Q: What does r²SCAN give for Al4P3As (space group R3m, rhombohedral)?
A: The effective mass of electrons is 0.33 m_e.

Q: What does PBE give for the (100) surface of CoCu (space group C2/m) (12.3 Å film)?
A: The surface energy σ is 1.53 J/m^2.

Task: estimate the r²SCAN result for Pt7Au intermetallic (space group Fm-3m, cubic).
Answer: theoretical energy band gap 0.00 eV

Task: estimate the MACE-MPA-0 (machine-learned potential) result for AlB3N4 (space group P-43m).
Answer: volume 7.1 Å3/atom

Q: What does LDA give for the (110) surface plane of LiNi2Sn intermetallic (space group Fm-3m, cubic) (8.5 Å thick layer)?
A: The density of states within about 0.2 eV of the Fermi energy is 0.558 states/eV per atom.

Task: estimate the TPSS result for the (001) surface of KF (space group Fm-3m) (10.8 Å film).
Answer: theoretical energy band gap 5.35 eV
Experiment gives bulk KF (rock salt, Fm-3m) a band gap of 10.8 eV (mostly low-temperature values).

Task: estimate the PBEsol result for a (100)-oriented film of cobalt monogermanide (roughly 11 Å in thickness, outermost Co sites occupied by Ni).
Answer: nearest-neighbor distance averaged over all atoms 2.348 angstrom, thickness between the outermost atoms 10.07 angstrom and shortest interatomic distance between a substituted site and the remainder of the film 2.310 angstrom

Q: What does MACE-MPA-0 (machine-learned potential) give for a substitutional bromine impurity at the tellurium site (Br_Te) (next to 4 Hg) in cadmium mercury telluride (CdHg2Te3) (space group P3m1, trigonal) (substituted fraction x = 1/12)?
A: The energy of substitution is -0.28 eV.

Q: What does PBE give for a two-dimensional structure of gallium monotelluride?
A: The lattice parameter along the a axis is 4.137 angstrom, the length of lattice vector b is 23.91 angstrom and the thickness between the outermost atoms is 5.462 angstrom.

Q: What does r²SCAN give for a substitutional zinc impurity at the aluminum site (Zn_Al) in TiNbRu4Al2 intermetallic (space group R-3m, rhombohedral) (x_Zn = 25%) (remark: doubtful)?
A: The density of states within about 0.4 eV of the Fermi energy is 0.559 states/eV per atom.

Task: estimate the MACE-MPA-0 (machine-learned potential) result for a neutral C vacancy (site 1 of 5) in 15R-SiC (space group R3m) (40-atom cell, Si-rich).
Answer: energy of formation 2.64 eV

Task: estimate the PBEsol result for the (110) surface of AlInGaPSb2 (space group C2221) (5.7 Å film).
Answer: surface energy σ 0.57 J/m^2

Q: What does rVV10 give for Sn2PbGe5Te2Se6 (space group Cm, monoclinic)?
A: The effective mass of electrons is 0.28 m_e.

Task: estimate the r²SCAN result for Ga2S3 (space group R-3c).
Answer: E_f -0.66 eV atom⁻¹
In experiments on Ga2S3 (Cc), the formation enthalpy is -122.8 kcal/mol (298 K).

Task: estimate the r²SCAN result for Ge3Si3C2 (space group P3m1, trigonal).
Answer: density of states within about 0.4 eV of the Fermi energy 0.121 states/eV per atom

Task: estimate the PBEsol result for orthorhombic indium(II) sulfide.
Answer: lattice parameter along the a axis 4.376 angstrom, length of lattice vector b 10.68 angstrom, unit-cell parameter c 3.951 angstrom, density ρ 5.283 g/cm^3, nearest-neighbor distance averaged over all atoms 2.517 angstrom and mean bond length at the S site for 3-fold coordination 2.555 angstrom
As measured, InS (Pnnm) has a = 4.451, b = 10.65, c = 3.946 Å (orthorhombic, single crystal, 275 K, single-crystal X-ray diffraction, on the paper's own axes) and a density of 5.18 g/cm³.